DFT results

With DFT-PBEsol, we obtain for the (221) facet of SnTi$_{8}$O (C222$_{1}$) a surface energy σ of 2.04 J/m^2. Calculations on Ti$_{2}$GeN (P6$_{3}$/mmc) with DFT-r2SCAN yield an average volume per atom of 12.7 Å3/atom. Calculations on Zn$_{3}$Mg$_{2}$TeS$_{4}$ (P1) with DFT-r2SCAN yield a formation energy per atom of -1.13 eV per atom. With DFT-r2SCAN, we obtain for In$_{3}$N (Pm$\bar{3}$m) an average volume per atom of 26.5 Å3/atom. With DFT-r2SCAN, we obtain for Al$_{3}$MnZr$_{2}$ (R$\bar{3}$m) (remark: the magnetic order is undecided) a largest atomic magnetic moment of 3.43 μ_B, a volume magnetization μ$_{0M}$ of 0.00 T, a spin polarization ratio at the Fermi energy (absolute value) of 0.00 % and an energy of the lowest non-ferromagnetic order relative to the ferromagnetic state of -3 meV per magnetic atom. With r2SCAN+rVV10, we obtain for Ba3NF3 (R-3) a shear elastic modulus of 17 GPa and a Young's modulus of 46 GPa. Calculations on CuPd$_{2}$ (Immm) with DFT-r2SCAN yield a shear elastic modulus of 50 GPa and a Young's modulus of 137 GPa. Calculations on the (010) facet of U$_{2}$ScLiO$_{4}$Cl$_{8}$ (C2/m) with HSE06, with the vacuum from r2SCAN+rVV10 yield a depth of the HSE06 conduction band edge below the vacuum level at the most stable surface of 5.31 eV. With DFT-r2SCAN, we obtain for WCa$_{2}$TeO$_{8}$ (P2/c) a shear elastic modulus of 41 GPa and a Young's modulus of 108 GPa. Calculations on Sn$_{2}$CdHgLi$_{4}$S$_{8}$ (P1) with r2SCAN+rVV10 yield a bulk modulus of 27 GPa. Calculations on spinel magnesium scandium selenide (Fd$\bar{3}$m) with DFT-r2SCAN yield an ionisation energy of a hydrogen-like donor of 39.9 meV, a hydrogenic donor radius of 12.3 Å and a static relative permittivity ε$_{r}$ screening a point charge of 14.6. Calculations on SrLaAlTiO6 (P4bm) with DFT-r2SCAN yield an average volume per atom of 11.4 Å3/atom. Calculations on the (001) facet of Li$_{2}$Cs$_{3}$SiSe$_{2}$ (P$\bar{4}$2m) with r2SCAN+rVV10 yield a semilocal ionization energy of 1.51 eV and a semilocal electron affinity χ = E$_{vac}$ − E$_{C}$ of -0.17 eV. With r2SCAN+D4, we obtain for Sc2TaS6 (C2/m) a bulk modulus of 66 GPa. Calculations on Ag2GeS3 (Cc) with r2SCAN+rVV10 yield a magnetic moment of 0.00 μ_B/atom. Calculations on CoVAs (Pnma) with DFT-r2SCAN yield an average volume per atom of 12.9 Å3/atom. Calculations on Ge2NbMo2Te5 (I-42m) with r2SCAN+rVV10 yield a magnetic moment of 0.00 μ_B/atom. Calculations on the (11$\bar{2}$2) facet of In$_{3}$AgZr$_{5}$ (P6$_{3}$/mcm) with DFT-r2SCAN yield a surface energy σ of 1.52 J/m^2. With DFT-r2SCAN, we obtain for Pt$_{19}$Ti$_{13}$N$_{6}$ (Pm$\bar{3}$m) a shear elastic modulus of 99 GPa and a Young's modulus of 262 GPa. With an optimally tuned hybrid (PBE-based), we obtain for HgK$_{2}$Te (Fm$\bar{3}$m) an optimally tuned short-range exact-exchange fraction of 32.3 % and a quadratic spread of the Wannier function used to tune the functional of 4.69 Å². Calculations on TcBi$_{31}$As$_{16}$S$_{32}$ (Pm) with r2SCAN+rVV10 (remark: the magnetic order is undecided) yield a magnetic moment of 0.03 μ_B/atom. With DFT-r2SCAN, we obtain for TiO2 (Cm) a computed direct gap E$_{g}$^dir of 2.91 eV. Experimentally, TiO2 (anatase, I41/amd) has a smallest direct gap of 3.98 eV (experiment quoted from earlier work). Calculations on CuFe7Zr8F48 (C2/m) with r2SCAN+U yield an average volume per atom of 16.1 Å3/atom. Calculations on Y4Ag3F18 (I-43m) with DFT-r2SCAN yield a crystallographic density D$_{x}$ of 5.62 g/cc, a formation energy ΔE$_{cp}$ relative to the most competing phases of 85 meV atom⁻¹ and an atomization energy per atom of 4.90 eV per atom.